chalcostibite CuS₂Sb (Pnma) by GGA-PBEsol (remark: the highest polar mode's) => TO(Γ) frequency 343 1/cm
parascandolaite (F₃KMg) by LAK => cell volume per atom 12 Å³/atom [observed: volume = 12.67 Å³/atom (diffraction)]
As₂Mn₂Zn (P3̄m1) by AM05 => cell volume per atom 17 Å³/atom [observed: volume = 19.13 Å³/atom (diffraction)]
rock salt AgF (Fm3̄m) by r²SCANh => calculated E_g (direct) 2.50 eV [observed: smallest direct gap = 4.63 eV (single crystal, direct transition at zone centre)]
hexagonal B₂Re (P6₃/mmc) by GGA-PBEsol => P-wave velocity 7.58 km/s, shear-wave speed 4.72 km/s, Debye temp. 740 K [observed: Debye temperature = 738 K (polycrystal, 300 K, from elastic constants, resonant ultrasound spectroscopy)]
Tl2Ba2CaCu2O8 (I4/mmm) by DFT-LDA => spin magnetic moment μ_S on the copper atom 0.00 Bohr magnetons
CeSi (Pnma) by vdW-DF2 => cell volume per atom 26 Å³/atom [observed: volume = 24.42 Å³/atom (diffraction)]
BaF₄Mn (Cmc2₁) by AM05 => G (polycrystalline average) 21.3 GPa, E_iso 56.6 GPa, aggregate Poisson's ratio 0.328, elastic constant C11 126 GPa, elastic constant C12 37.3 GPa, elastic constant C13 56.2 GPa
As₂CuO₄ (P4₂/mbc) by BEEF-vdW => ΔE_f -1.0 eV/atom
scheelite-type BaWO4 (I41/a) by revPBE => elastic constant C33 67.2 GPa, elastic constant C44 21.6 GPa, elastic constant C66 22.9 GPa
alunite (Al₃H₆KO₁₄S₂) by rVV10, Reuss's bound, as under hydrostatic pressure => bulk modulus B_0 63 GPa
rock salt ClRb, lattice parameters and atomic positions from r2SCAN+rVV10 by AFQMC, under hydrostatic pressure (remark: in a supercell of 8 atoms, carried to the infinite crystal by the RPA) => bulk modulus B_0 16 GPa [observed: bulk modulus = 15.6 GPa (NaCl structure, 298 K, adiabatic)]